First-principles data

Q: What does DFT-r2SCAN give for the Cs-Rb-Au compound CsRbAu₂ [C2/c, monoclinic]?
A: The net spin moment is 0.0 μB/atom.

Q: What does DFT-HSE06 give for Y3SbSe6 [C2/m]?
A: The calculated lowest direct bandgap is 1.86 eV.

Q: What does DFT-r2SCAN give for LiBaAuC₄ (lithium barium gold carbide) [C2, monoclinic]?
A: The E_f is 0.2 eV atom⁻¹.

Q: What does DFT-HSE06 give for bismuth(III) sulfide [R3̄c, rhombohedral]?
A: The calculated band-gap energy is 1.5 eV.
In the lab, Bi2S3 (orthorhombic, Pnma) shows a band gap of 1.3 eV.

Q: What does DFT-r2SCAN give for Zr2CH [P3m1]?
A: The ρ is 6.14 g/cm3, the cohesion energy is 6.15 eV atom⁻¹ and the D(EF) is 0.45 per eV per atom.

Task: estimate the DFT-r2SCAN result for Cs₂AgMnF₆ (cesium silver manganese fluoride) [P4₂/mnm, tetragonal].
Answer: ρ 5.18 g/cm3 and cohesion energy 3.94 eV atom⁻¹

Task: estimate the PBEsol+DMFT at 600 K result for Na₂FeO₃ (sodium iron oxide) [C2/m, monoclinic] (double counting: following, kelvin: 600).
Answer: magnetic-ion contribution to the states at the poorer edge of that gap 40 %

Task: estimate the r²SCAN+U result for CsVF₃ (cesium vanadium fluoride) [P6₃/mmc, hexagonal].
Answer: maximum local magnetic moment 2.21 μ_B, volume magnetization μ0M 0.00 T and E(lowest non-FM order) − E(FM) -120 meV per magnetic atom

Task: estimate the a study of an altermagnet's splitting in HSE06 (with r²SCAN+U's k-mesh correction) result for epsilon-ferric oxyhydroxide.
Answer: mean altermagnetic spin-splitting energy calculated with the HSE06 hybrid functional 0.102 eV

Task: estimate the r²SCAN+rVV10 result for Tl2AgCuTe2 [P21/m].
Answer: E_f -0.2 eV atom⁻¹

Q: What does DFT-PBEsol give for calcium nickel nitride [P4₂/mmc, tetragonal]?
A: The ρ is 4.36 g/cm3 and the D(EF) is 0.44 per eV per atom.

Q: What does r²SCAN+U give for manganese orthogermanate [I4̄2d, tetragonal]?
A: The ρ is 4.44 g/cm3.
Experiment gives Mn2GeO4 (δ, Sr2PbO4 type, Pbam) a density of 5.68 g/cm³ (X-ray density).

Task: estimate the r²SCAN+rVV10 result for Ru₂Br₅Cl₁₃ [P1, triclinic].
Answer: ρ 2.74 g/cm3, energy relative to competing phases 33 meV atom⁻¹ and cohesion energy 2.32 eV atom⁻¹

Task: estimate the DFT-r2SCAN result for CaTi₂O₅ (calcium titanium oxide) [Pmmn, orthorhombic].
Answer: bulk modulus B 72 GPa

Task: estimate the r²SCAN+U result for Y₂FeScO₆ (yttrium iron scandium oxide) [R3, rhombohedral].
Answer: net spin moment 0.0 μB/atom

Q: What does r²SCAN+rVV10 give for Sr₃CaSiI₄ [C2/m, monoclinic]?
A: The calculated band-gap energy is 0.5 eV.